Formula	Space group	Case	Functional	Remark	Highest optical phonon frequency at Γ [cm⁻¹]	measured
hexagonal gallium(III) sulfide	-	-1% biaxial strain in the (11-20) plane	PBEsol	without LO-TO splitting	396	unstrained Ga2S3 (Cc): highest zone-centre phonon = 407 cm⁻¹ (powder, Raman scattering)
CaYCuAl	F-43m	on the lattice of CaYCuGa	HSEsol	without LO-TO splitting	263	-
CdMg₂O₈Ti₂Zn	#44	-	r²SCAN	without LO-TO splitting	734	-
Cu2Al2SeSTe2	C2	+3% uniaxial strain along [010], other dimensions held	PBEsol	without LO-TO splitting	364	-
MgC2	C2/m	-	r²SCAN	without LO-TO splitting	1948	-
AsLi₂NbO₆	#148	-	PBEsol	without LO-TO splitting	846	-
infinite-layer LaNiO₂	-	-2.4% biaxial strain in the (001) plane	PBEsol	without LO-TO splitting	638	-
NbPt₂	#71	+1.5% shear strain between [100] and [001]	HSE06	without LO-TO splitting	200	-
Pd₂ScZn₂	#12	on the lattice of Mg2ScPd2	HSE06	without LO-TO splitting	189	-
FeNb₂V₃	#166	-1.5% biaxial strain in the (0001) plane	r²SCAN	without LO-TO splitting	415	-
BiCsI₆Pb	#149	-	PET-MAD-S 1.6 (machine-learned potential)	without LO-TO splitting	121	-
RbKLiTiOF5	Imm2	-	r²SCAN	without LO-TO splitting	879	-
Ge₃SiTa₈	#89	-	PBEsol	without LO-TO splitting	403	-
Lu₃S₂Te	#164	-	PET-OMat-S (machine-learned potential)	without LO-TO splitting	287	-
beryllium selenide	#129	-0.5% uniaxial strain along [100]	rVV10	without LO-TO splitting	593	BeSe (F-43m): highest zone-centre phonon = 501 cm⁻¹ (film, Raman scattering)
BaLa₂Mg₃	#123	-	PET-OMAD-S (machine-learned potential)	without LO-TO splitting	193	-
CNTiV	#160	at 7.5 GPa	PBEsol	without LO-TO splitting	737	-
B11 AuTi	-	+2.4% uniaxial strain along [001]	PBEsol	without LO-TO splitting	285	-
BaBiClO₂	#107	-	r²SCAN	without LO-TO splitting	431	-
HgPb₂Te₄Zn	#25	-	r²SCAN	without LO-TO splitting	150	-
Co₂GaTi	#225	+4.5% biaxial strain in the (001) plane	PBEsol	without LO-TO splitting	295	-
black orthorhombic cesium lead iodide	-	-	MACE-MPA-0 (machine-learned potential)	without LO-TO splitting	124	-
CdSe₄Zn₃	#115	+1.5% biaxial strain in the (110) plane, other dimensions held	r²SCAN	without LO-TO splitting	224	-
CdHgTe₄Zn₂	#115	-	r²SCAN	without LO-TO splitting	184	-
Hf2SiC	P63/mmc	on the lattice of Hf2SiN	HSE06	without LO-TO splitting	630	-
Hf₃Sn₂Zr	#115	-	HSE06	without LO-TO splitting	236	-
O₄TiV₂	#74	-	HSE06	without LO-TO splitting	740	-
Ni₂Sn	#227	-	PBEsol	without LO-TO splitting	339	-
8H-zinc sulfide	-	at 3 GPa	r²SCAN	without LO-TO splitting	356	ZnS (F-43m) at ambient pressure: highest zone-centre phonon = 277 cm⁻¹ (Raman scattering at room temperature)
AsNO	P32	-	r²SCAN	without LO-TO splitting	1024	-
FeIn₂RuSc₂	#38	+3.6% uniaxial strain along [100], other dimensions held	HSE06	without LO-TO splitting	282	-
Sr4SnP	P4/mmm	-	PBEsol	without LO-TO splitting	186	-